First-principles data

| Compound | Symmetry | Functional | Result | measured |
|---|---|---|---|---|
| ScZr2C | P63/mmc, hexagonal | r2SCAN | mass per unit volume 5.16 g/cm^3; cohesive energy Ec 6.28 eV per atom; DOS(EF) 0.382 per eV per atom | - |
| TlP2N3F2 | Fdd2, orthorhombic | r2SCAN | pressure coefficient of the highest zone-center phonon frequency 5.82 cm⁻¹ per GPa; Grüneisen constant of the highest-wavenumber vibration at the Brillouin zone centre 0.25; dω/dP of the highest Raman-active mode 5.82 cm⁻¹ per GPa; lowest mode Grüneisen parameter among Γ-point phonons above 50 cm⁻¹ -0.12; bulk modulus from hydrostatic compression 57 GPa; maximum phonon frequency ω_max at the Gamma point (no NAC) 1297 cm^-1 | - |
| AsO2 | C2/c, monoclinic | r2SCAN | net magnetization 0.00 μB per atom | - |
| monoclinic Li2TiO3 | - | r2SCAN+rVV10 | highest hole effective mass in any crystal direction 3.08 m0; VB1–VB2 splitting at the VBM 0.20 eV; closest approach in energy of the next band to the lowest conduction band in the vicinity of the CBM 0.09 eV; minimum VB1–VB2 splitting over states near the VBM 0.00 eV; absolute CBM offset between spin channels 0.00 eV; magnitude of the exchange splitting of the valence band edge 0.00 eV | - |
| L21-ordered Fe2CoSi | - | r2SCAN | volume 11.2 Å^3/atom | - |
| CsGaO2 | Cm, monoclinic | r2SCAN | total (electronic + ionic) dielectric constant 7.4 | - |
| Li2HfCl6 | R-3 | r2SCAN+D4 | net magnetization 0.00 μB per atom | - |
| SnNbSe2 | P-6m2 | r2SCAN+rVV10 | volume 23.4 Å^3/atom | - |
| KBi2Te4 | P4/mmm, tetragonal | vdW-DF-cx | theoretical energy gap 0.00 eV | - |
| MoBeSi | P4/nmm | r2SCAN | volume 13.0 Å^3/atom | - |
| PbBiO2Cl | I4mm, tetragonal | HSE06 with spin-orbit coupling | single-axis share of the spin texture at the conduction band minimum in HSE06 50 %; HSE06 spin splitting at the conduction band minimum 90 meV; Eg (HSE06+SOC) 2.61 eV; HSE06 spin-splitting energy ΔE at the VBM 1 meV; overall single-axis fraction of the CBM spin texture (HSE06) 50 %; direct–fundamental bandgap difference ΔEg in HSE06 with SOC 0.03 eV | PbBiO2Cl (alloy, I4/mmm): band gap 2.4 eV (absorption edge in diffuse reflectance at ambient pressure) |
| RbLa2PaO6 | P-3m1, trigonal | r2SCAN | net magnetization 0.00 μB per atom | - |
| GeP2 | I-42m, tetragonal | r2SCAN+rVV10, averaged at 300 K | direction-averaged hole mass 0.50 m0 | - |
| cubic LuH2 | - | r2SCAN | r2SCAN electron-phonon resistivity at 300 K in the lowest-resistivity direction 13.62 uOhm cm | - |
| Y2HgZn3 | P6/mmm | PBE | net magnetization 0.00 μB per atom | - |
| CaGa7 | Fm-3m, cubic | PBEsol | volume 18.6 Å^3/atom | - |